Simulation summary

When the (100) facet of In₃Al₂AsSb₄ (C2) (9.9 Å thick film) is calculated with r²SCAN, the electron affinity is 3.95 eV.

In the lab, bulk Mg3V2O8 (Cmce) shows an optical gap of 3.85 eV (fundamental absorption boundary, optical absorption). We ran LDA+U on the (0001) surface of Mg3V2O8 (R-3m) (13.7 Å film) and found that its calculated smallest direct gap is 1.606 eV.

When FeCo₆NiPd (Cm) is calculated with EAM (force field), the bulk modulus is 166 GPa.

When ordered ReS₀.₅Se₁.₅ (P-1) is calculated with PET-MAD-S 1.6+D3(BJ) (machine-learned potential), the shear modulus (Hill average) is 27.54 GPa, the Young's modulus (Hill average) is 68.67 GPa and the Poisson's ratio (Hill average) is 0.247.

We ran r²SCAN on the (010) facet of MnSbS₂Cl (Pnma) (7.5 Å thick film) (remark: not the ground state) and found that its surface energy is 0.35 J/m².

As measured, undoped Ag2CdSiS4 (Pmn21) has a band gap of 2.56 eV (powder, diffuse reflectance). When vanadium substituting for silver in wurtz-stannite Ag₂CdSiS₄ (sublattice concentration 1/8) is calculated with TPSSh (remark: doubtful: the moment doesn't fit the electron count, so bands are partly filled on this k-mesh), the calculated widest gap near the Fermi level is 0.484 eV, the calculated gap between filled and empty levels is 0.000 eV, the net spin moment of the cell is 3.75 μB and the largest spin moment on one atom is 2.795 μB.

When ordered Ta₀.₇₅Nb₀.₂₅W₂ (P3m1) is calculated with vdW-DF3-opt1, the density of states within about 0.4 eV of the Fermi level is 0.497 states/eV per atom.

We ran GGA-PBEsol on a neutral C interstitial in MnPd8 (I4/mmm) (27-atom cell, Mn-rich) and found that its formation energy is 0.71 eV.

We ran r²SCAN on a Ca_Cd center in cadmium indate (CdIn₂O₄) (I4₁/amd) (sublattice concentration 1/4) and found that its lattice constant a is 6.520 Å, its lattice constant c is 9.222 Å, its mean distance from the doped site to its 4 nearest neighbours is 2.232 Å and its change in volume per atom is 0.663 %.

We ran HSE on the (010) facet of MgHgZnS₃ (Imm2) (4.0 Å thick film) and found that its surface energy is 0.32 J/m².

When the (001) facet of LaCrS₃ (Pnma) (19.4 Å thick film) is calculated with r²SCAN, the largest spin moment on one atom is 2.937 μB.

In the lab, bulk HgSe (F-43m) shows a band gap of 0.0 eV (zero-gap material). When the (100) surface of HgSe (Pmmn) (6.5 Å film) is calculated with HISS+SOC, the calculated smallest direct gap is 1.690 eV.